Computed values

## ordered Sn0.5Si0.5O2 (P2, No. 3)
PBE results
remark: doubtful
hole effective mass (harmonic mean over directions): 5.411 m0

## rock-salt BaS
GW (G0W0 from PBE) results
calculated band-gap energy: 3.41 eV
measured: band gap 3.81 eV (an indirect gap, at an unstated temperature)

## NbTiGe2Si2 (C2, No. 5)
PBE results
volume per atom: 15.4 Å³ per atom

## A15 V3Si, +1% (001) biaxial strain
PBEsol results
crystal density: 5.919 g/cm3
mean nearest-neighbour distance: 2.374 Å
minimum first-shell coordination distance d_min of V: 2.300 Å
longest center-to-vertex distance in the V coordination polyhedron: 2.877 Å
out-of-plane strain normal to (001): -1.117 %
measured: unstrained V3Si (Pm-3n): density 5.67 g/cm³ (X-ray)

## ordered Ge0.5Sn0.5PbC (P3m1, No. 156), fixed GeTa2C2Sn cell
LDA results
DOS within ~0.2 eV of E_F: 0.402 states/eV per atom

## Ag4Ru (P-1, No. 2)
PBE results
remark: not the ground state
DOS within ~0.4 eV of E_F: 0.799 states/eV per atom
maximum site-projected spin moment: 1.244 μB

## Ti3NbSi2Ge2 (Pm, No. 6)
LDA results
remark: doubtful: it includes the strain energy of another functional's geometry
E_f: -0.50 eV per atom

## Sc3C2I (P-3m1, No. 164)
PBE results
remark: without LO-TO splitting
top zone-centre optical mode: 564 1/cm

## CrSBr, nanosheet
PBE results
electron affinity: 5.39 eV

## Nb2TaK3O9 (Cm, No. 8), +3% biaxial strain parallel to (001), zero out-of-plane strain
PBE results
remark: doubtful
hole effective mass (harmonic mean over directions): 1.689 m0

## VYAs2 (P4/mmm, No. 123)
LDA results
net magnetization: 0.00 Bohr magnetons per atom

## W2GeSi3 (C2/m)
r2SCAN results
DOS within ~0.4 eV of E_F: 0.119 states/eV per atom

## Fe3Mn (P4/mmm, No. 123), +2% (100) biaxial strain
MEAM (force field) results
strain energy: 6.149 meV atom⁻¹
half-trace of the in-plane stress tensor (compression negative): 4.131 GPa

## Cd3O2S (P-3m1)
HSEsol results
calculated band-gap energy: 0.00 eV

## Co4NbW (F-43m, No. 216)
MACE-MPA-0 (machine-learned potential) results
bulk modulus B: 239 GPa

## Hf2BiKO6 (Amm2, No. 38), +1.5% biaxial strain parallel to (100), zero out-of-plane strain
PET-OMat-S (machine-learned potential) results
strain energy: 5.840 meV atom⁻¹
half-trace of the in-plane stress tensor (compression negative): 4.106 GPa

## CdZnO2 (P-4m2), on the lattice of MgZnO2
optB88-vdW results
lowest zone-centre optic mode frequency (negative when imaginary): 62.38 1/cm

## SbGaN2 (P-4m2, No. 115)
PBE results
remark: without LO-TO splitting
top zone-centre optical mode: 490 1/cm

## FeSbO4 (Cmmm, No. 65), -1.2% axial strain in the [010] direction
PBEsol results
net magnetization: 0.00 Bohr magnetons per atom

## C3Si (P-4m2)
HSE06@PBE results
calculated smallest valence-to-conduction band gap at the same k-point: 2.823 eV

## CdBeSeS (Pmm2, No. 25)
LDA results
E_f: -0.72 eV per atom

## GaInO3 (R3c, No. 161)
PBEsol results
E_f: -1.79 eV per atom

## ordered RuGe0.5Si0.5 (P21, No. 4)
PBEsol results
calculated smallest valence-to-conduction band gap at the same k-point: 0.270 eV
measured: RuGe0.5Si0.5 (alloy, P213): band gap 0.2 eV (electrical transport)

## CdMnTe2 (P-3m1, No. 164)
RPBE results
E_f: -0.25 eV per atom